Simulation summary

formula & space group & case & expt. & method & volume [Å³ per atom] \\
\hline
Hf3Se2 & I4/mmm & +0.5% [110] uniaxial strain & - & HSE06+D3(BJ) & 19.8 \\
Fe7Al2 & P-3m1 & ε_biax = +2.4% in the (0001) plane & - & HSE06 hybrid DFT & 13.3 \\
FrRb2Ag3Sb2 & R-3m & - & - & PET-MAD-S 1.6 (machine-learned potential) & 35.6 \\
Hf2InC & R-3m & - & - & MACE-MPA-0 (machine-learned potential) & 17.8 \\
Ca2RhAgN & P4/mmm & - & - & r2SCAN meta-GGA & 19.1 \\
Al2Ge2Se3S & Fmm2 & - & - & OFR2 & 22.1 \\
cinnabar-type HgSe & - & - & HgSe (F-43m): volume 28.15 Å³/atom (diffraction) & HSE06 hybrid DFT & 29.5 \\
AlBN2 & R3m & pressurized to 4.5 GPa & - & DFT (PBEsol) & 8.1 \\